Fe2Co2In (space group R-3m, No. 166) was studied in DFT-LDA, where its magnetic moment per atom equals 1.52 μB/atom.

Within r2SCAN+D3(BJ), HfOI2 (space group R3m, No. 160) (at 0.5 GPa) is found to have an average volume per atom of 23.5 Å³ per atom.

SrPdCuGe2 (space group I-4m2) was studied in GGA-PBEsol, where its average volume per atom equals 18.8 Å³ per atom.

Pb3Ti2O5F4 (space group I4/mmm, No. 139) (at 4 GPa) was studied in GGA-PBEsol, where its average electron effective mass equals 0.60 m₀.

CsCdZn3As3 (space group Pmm2) was studied in PBEsol+D3, where its ΔEf equals -0.24 eV/atom.

Within r²SCAN, SrWO4 (space group P2/c) (+3% uniaxial strain along [001]) (remark: doubtful) is found to have an average electron effective mass of 2.72 m₀.

Au5Li4 (space group I4/mmm) was studied in OFR2 (remark: doubtful: it includes the strain energy of another functional's geometry), where its ΔEf equals -0.40 eV/atom.

In2GaAlP4 (space group R3m, No. 160) ((0001)-plane biaxial strain: -1.6%) was studied in r²SCAN, where its orientationally averaged effective hole mass (harmonic average) equals 0.269 m₀, its strain energy equals 6.481 meV atom⁻¹ and its avg. in-plane stress (+ = tension) equals -2.817 GPa.

Zn2InSb2 (space group I4/mmm) (+2.4% biaxial strain in the (110) plane, other dimensions held) was studied in HSE12s, where its electronic density of states near the Fermi level (within about 0.2 eV) equals 0.282 states/eV per atom, its strain energy equals 6.436 meV atom⁻¹ and its avg. in-plane stress (+ = tension) equals 1.528 GPa.

Sc4ZrN (space group C2/c, No. 15) was studied in MACE-MPA-0 (machine-learned potential), where its average volume per atom equals 19.9 Å³ per atom.

Within PET-MAD-S 1.6 (machine-learned potential), Ag3GeF7 (space group R3m, No. 160) is found to have an average volume per atom of 13.1 Å³ per atom.

Within GGA-PBEsol, MnFe4Co4Ni (space group P4mm) (-3% uniaxial strain along [110]) is found to have an average Poisson strain of 1.329 %.

Cu2AsCl (space group P3m1, No. 156) (at 4.5 GPa) was studied in r²SCAN, where its electronic density of states near the Fermi level (within about 0.2 eV) equals 0.363 states/eV per atom and its ⟨vF⟩ equals 5.118 10⁵ m/s.

Hf2Si (space group I4/mcm, No. 140) (uniaxial [100] strain of +3%, laterally clamped) was studied in HSE, where its electronic density of states near the Fermi level (within about 0.2 eV) equals 0.244 states/eV per atom.

Ba2SrZr3O9 (space group Cmm2) was studied in vdW-DF-C09 (remark: doubtful), where its calculated E_gap equals 3.11 eV.

Within TM, CsAuC2 (space group P4_2/mmc, No. 131) is found to have an average volume per atom of 28.3 Å³ per atom.

Nb6Ni7 mu phase was studied in optB86b-vdW, where its electronic density of states near the Fermi level (within about 0.4 eV) equals 1.135 states/eV per atom.

anti-CdCl2-type Cs2O (space group R-3m) (+3% biaxial strain in the (0001) plane) was studied in GGA-PBEsol, where its strain energy equals 4.556 meV atom⁻¹ and its avg. in-plane stress (+ = tension) equals 0.727 GPa.

Hg4SSe2Te (space group I-42m, No. 121) was studied in PET-MAD-S 1.6 (machine-learned potential) (remark: without LO-TO splitting), where its maximum zone-center phonon frequency (no LO-TO splitting) equals 232 cm⁻¹.

Cu2NiSnO4 (space group P2/m, No. 10) (↑↑ spin arrangement) was studied in GGA-PBEsol, where its largest local magnetic moment (spin contribution) equals 1.498 μ_B.

Mg5Ni6Al (space group Immm, No. 71) (at the lattice parameters of Mg5Pt6Al) was studied in HSE, where its electronic density of states near the Fermi level (within about 0.4 eV) equals 0.306 states/eV per atom.

2H-TaS2 (space group P6_3/mmc, No. 194) (under uniaxial strain of +1.2% in the [1-100] direction) was studied in optB88-vdW, where its electronic density of states near the Fermi level (within about 0.2 eV) equals 0.825 states/eV per atom, its strain energy equals 1.626 meV atom⁻¹ and its σ (uniaxial, tension positive) equals 2.105 GPa.

ZnMn2TiO6 (space group R3, No. 146) (+1.5% biaxial strain parallel to (0001), zero out-of-plane strain) was studied in r2SCAN+rVV10, where its magnetic moment per atom equals 0.20 μB/atom.

CeSi (space group Pnma, No. 62) (uniaxial [010] strain of +1.6%, laterally clamped) was studied in GGA-PBEsol, where its magnetic moment per atom equals 0.28 μB/atom. In experiments on unstrained CeSi (orthorhombic FeB-type, Pnma), the saturation moment per atom is 0.875 μB (single crystal).

BaMgAg2V2O8 (space group P-3, No. 147) (under uniaxial strain of -1.6% in the [0001] direction) was studied in HSE, where its unit cell dimension a equals 5.542 Å, its cell parameter along the c axis equals 7.147 Å, its D_calc equals 5.304 g/cm^3, its mean nearest-neighbor separation equals 1.904 Å, its distance from silver to the closest atom in its first coordination shell equals 2.377 Å and its first-shell Ag bond distance (max.) equals 2.401 Å.

TiNb (space group Pmmn, No. 59) was studied in MS1, where its electronic density of states near the Fermi level (within about 0.2 eV) equals 1.640 states/eV per atom.

ZrPt5Co2 (space group I4/mmm, No. 139) (AFM, alternating (110) planes) was studied in HSE12s, where its electronic density of states near the Fermi level (within about 0.4 eV) equals 0.271 states/eV per atom and its largest local magnetic moment (spin contribution) equals 2.620 μ_B.

Within GW (G₀W₀@PBE), Mg2GeTe4 (space group I-42m, No. 121) is found to have a calculated E_gap of 2.03 eV.

Zr2VSb (space group P4/mmm, No. 123) was studied in optB88-vdW, where its electronic density of states near the Fermi level (within about 0.2 eV) equals 0.789 states/eV per atom and its ⟨vF⟩ equals 3.015 10⁵ m/s.

PbFCl-type GdOCl (under uniaxial strain of -1.5% in the [001] direction) was studied in GAM, where its average volume per atom equals 18.4 Å³ per atom.

NiF3 (space group Pm-3m, No. 221) was studied in GGA-PBEsol (remark: doubtful), where its magnetic moment per atom equals 0.12 μB/atom.

Rb2HfCl4Br2 (space group C2/m, No. 12) (at the lattice parameters of Cs2HfCl4Br2) was studied in HSE (remark: doubtful), where its orientationally averaged effective hole mass (harmonic average) equals 3.179 m₀.